Computed values

When Hg3Sb2 [Pn-3m] is calculated with PET-OMat-S (machine-learned potential), the atomic volume is 32.6 Å³ per atom. When rhombohedral Pd3Co3Fe2 [No. 166] is calculated with DFT-PBEsol, the atomic volume is 12.5 Å³ per atom. We ran DFT-PBEsol on HfO2 [P42/nmc] (+1.5% biaxial strain in the (001) plane) and found that its atomic volume is 11.1 Å³ per atom. In the lab, unstrained HfO2 (P21/c) shows a volume of 11.53 Å³/atom (diffraction). We ran DFT (LDA) on MgZnO2 [P3m1] (+0.8% uniaxial strain along [0001]) and found that its atomic volume is 11.5 Å³ per atom. We ran DFT-PBE on cubic PdCo [No. 221] and found that its atomic volume is 13.6 Å³ per atom. We ran CHGNet 0.3.0 (machine-learned potential) on InAs and found that its atomic volume is 29.6 Å³ per atom. Experiment gives it a volume of 27.79 Å³/atom (diffraction). We ran DFT-PBE on orthorhombic TiGe2 [No. 71] and found that its atomic volume is 16.4 Å³ per atom. Measurements on TiGe2 (Fddd) find a volume of 15.97 Å³/atom (diffraction). When monoclinic KH2PO3S [No. 8] (ε_biax = +2% in the (100) plane) is calculated with PET-OMat-S+D3(BJ) (machine-learned potential), the atomic volume is 14.4 Å³ per atom. Measurements on unstrained KH2PO3S (Cm) find a volume of 14.40 Å³/atom (293 K, diffraction). When thortveitite (Sc2Si2O7) [C2/m] (-1% biaxial strain in the (001) plane) is calculated with PET-OMat-S+D3(BJ) (machine-learned potential), the atomic volume is 11.5 Å³ per atom. When unstrained Sc2Si2O7 (C2/m) is measured, the volume is 11.47 Å³/atom (diffraction). We ran GFN1-xTB (tight binding) on tetragonal SiGe5 [No. 119] and found that its atomic volume is 23.9 Å³ per atom. We ran PET-OMat-S (machine-learned potential) on hcp Rh (external pressure of 1.5 GPa) and found that its atomic volume is 14.0 Å³ per atom. In the lab, Rh (Fm-3m) at ambient pressure shows a volume of 13.75 Å³/atom (diffraction). When hexagonal V2STe2 [No. 187] (antiferromagnetic order between adjacent (11-20) planes) is calculated with DFT-PBEsol, the atomic volume is 21.4 Å³ per atom. We ran PET-OMat-S+D3(BJ) (machine-learned potential) on monoclinic Ga5InP6 [No. 8] (ε_biax = +1.5% in the (001) plane) and found that its atomic volume is 21.4 Å³ per atom. When orthorhombic CdPb3SeTe3 [No. 47] (-1.2% [010] uniaxial strain) is calculated with GFN1-xTB (tight binding), the atomic volume is 28.3 Å³ per atom. When hexagonal MoAlGeN [No. 187] (external pressure of 1.5 GPa) is calculated with rev-vdW-DF2, the atomic volume is 13.7 Å³ per atom. When Si8CGe7 [C2] (-0.75% biaxial strain in the (001) plane) is calculated with DFT-PBEsol, the atomic volume is 19.4 Å³ per atom. We ran DFT-PBEsol on anti-Ruddlesden-Popper Na4OI2 and found that its atomic volume is 24.3 Å³ per atom. When it is measured, the volume is 24.67 Å³/atom (diffraction). When orthorhombic SiO2 [No. 56] (ε_biax = +1.6% in the (100) plane) is calculated with MACE-MPA-0 (machine-learned potential), the atomic volume is 14.2 Å³ per atom. As measured, unstrained SiO2 (P3121) has a volume of 12.62 Å³/atom (diffraction). When PbO-type FeSe is calculated with rVV10 (remark: not the ground state; doubtful), the atomic volume is 18.8 Å³ per atom. Experiment gives FeSe (P4/nmm) a volume of 19.65 Å³/atom (293 K, diffraction). When trigonal Re2SSeTe2 [No. 156] is calculated with rev-vdW-DF2, the atomic volume is 21.8 Å³ per atom. We ran WC on cubic AlCsSe2 [No. 227] and found that its atomic volume is 38.3 Å³ per atom. We ran DFT-PBEsol on layered CoLiO2 [No. 166] (ε_biax = -1% in the (11-20) plane) and found that its atomic volume is 7.8 Å³ per atom. In the lab, unstrained CoLiO2 (R-3m) shows a volume of 8.04 Å³/atom (298 K, diffraction). When orthorhombic Re4Y2SiGeC2 [No. 38] (ε_biax = -3.6% in the (001) plane) is calculated with MACE-MPA-0 (machine-learned potential), the atomic volume is 15.4 Å³ per atom. We ran PET-OMat-S (machine-learned potential) on orthorhombic NiCoRuSi6 [No. 44] and found that its atomic volume is 13.8 Å³ per atom.